Task: estimate the r2SCAN+SOC result for MnCo3 (P-6m2) (on the lattice of WCo3).
Answer: density of states within about 0.2 eV of the Fermi energy 0.913 states/eV per atom, largest on-site spin moment 3.529 Bohr magnetons and largest absolute orbital contribution to an atom's magnetic moment 0.094 Bohr magnetons
As measured, unstrained Co0.75Mn0.25 (alloy, Fm-3m) has an ordered moment of 0.6 μB (for Co, average moment).

Q: What does HSEsol give for HfNbZr2Ti4As4 (Amm2, #38)?
A: The calculated energy gap is 0.00 eV.

Q: What does GFN1-xTB (tight binding) give for Si9C7 (R3m, #160) (under an applied pressure of 2 GPa)?
A: The density of states within about 0.4 eV of the Fermi energy is 0.192 states/eV per atom.

Q: What does DFT (r2SCAN) give for Ge6Se5Te (C2/m, #12) (under uniaxial strain of +3% in the [100] direction, other dimensions fixed)?
A: The E(ε) − E(0) is 4.350 meV atom⁻¹ and the uniaxial stress σ (positive in tension) is 1.879 GPa.

Q: What does r2SCAN+D3(BJ) give for SnTeSe4 (C2/m, #12)?
A: The crystal density is 5.776 g/cc, the mean nearest-neighbor separation is 2.739 Å, the cell parameter a is 14.09 Å, the b is 3.885 Å, the cell parameter along the c axis is 6.711 Å and the β (conventional cell) is 118.4 °.

Task: estimate the PBEsol+DMFT result for Fe2PtB2 (P4/mbm, #127).
Answer: long-time d-shell moment in the paramagnet (maximum over sites) 1.107 Bohr magnetons, largest instantaneous d-electron local moment 2.030 Bohr magnetons and quasiparticle mass enhancement 2.460

Task: estimate the DFT (r2SCAN) result for PdNi2Sn (P4/mmm, #123).
Answer: V/N 13.8 A^3/atom

Task: estimate the DFT (r2SCAN) result for SrRh6Sn3As (P-6m2, #187) (strained +6.75% in shear between [11-20] and [1-100]).
Answer: mean nearest-neighbor separation 2.605 Å, minimum first-shell distance around As 2.448 Å and distance from As to its farthest first-shell neighbor 2.580 Å

Q: What does DFT-PBEsol give for epsilon1-tricopper germanide (Pmmn, #59) (under biaxial strain of +2% in the (001) plane, other dimensions fixed)?
A: The density of states within about 0.2 eV of the Fermi energy is 0.275 states/eV per atom, the E(ε) − E(0) is 8.559 meV atom⁻¹ and the average of the two in-plane principal stresses (tension taken as positive) is 5.755 GPa.

Task: estimate the DFT (r2SCAN) result for FrHgCu2S2 (C2/m, #12).
Answer: density of states within about 0.2 eV of the Fermi energy 0.548 states/eV per atom

Task: estimate the hybrid DFT (HSE06) result for Ta3NbRu2 (P-1, #2).
Answer: calculated energy gap 0.00 eV

Q: What does CHGNet 0.3.0 (machine-learned potential) give for LuScSi (I4/mmm)?
A: The V/N is 22.0 A^3/atom.

Task: estimate the hybrid DFT (HSE06) result for Ta6GeSb (Pm-3, #200).
Answer: density of states within about 0.2 eV of the Fermi energy 0.564 states/eV per atom

Q: What does vdW-DF3-opt2 give for Hf2ZrS4Te2 (P-3m1, #164)?
A: The V/N is 24.5 A^3/atom.

Task: estimate the DFT-PBEsol result for Sc5Mn4Cu (P4/mmm, #123).
Answer: V/N 16.1 A^3/atom

Task: estimate the DFT-PBEsol result for Hf4Ru8SnGe3 (Pm-3m, #221).
Answer: V/N 15.1 A^3/atom